{"formula": "SiO2", "sg": "No. 72", "case": "at 6 GPa", "xc": "HSE06+D3", "remark": "without LO-TO splitting", "top optical phonon [cm-1]": 1081, "measured": "SiO2 (rutile (stishovite), P42/mnm) at ambient pressure: highest zone-centre phonon 967 cm⁻¹ (Raman scattering)"}